Calculations on chalcopyrite CdGeAs2 with HSE06 yield a Debye temperature of 274 K. Measurements on it find a Debye temperature of 241 K (calorimetric, specific heat).
With revPBE, we obtain for β-PbF2 an atomic volume of 19 Å3/atom. When PbF2 (Fm-3m) is measured, the volume is 17.46 Å³/atom (diffraction).
With r2SCAN+D3, we obtain for beta-Cs2SO4 a lattice parameter a of 8.205 Å, a unit-cell parameter b of 6.224 Å and a lattice constant c of 10.891 Å. Experiment gives it a = 8.218, b = 6.244, c = 10.916 Å (diffraction, on the paper's own axes).
Calculations on Bi12SiO20 (I23) with PBE0 yield a calculated band gap of 4.4 eV. As measured, it has a band gap of 3.25 eV (single crystal, spectroscopic ellipsometry).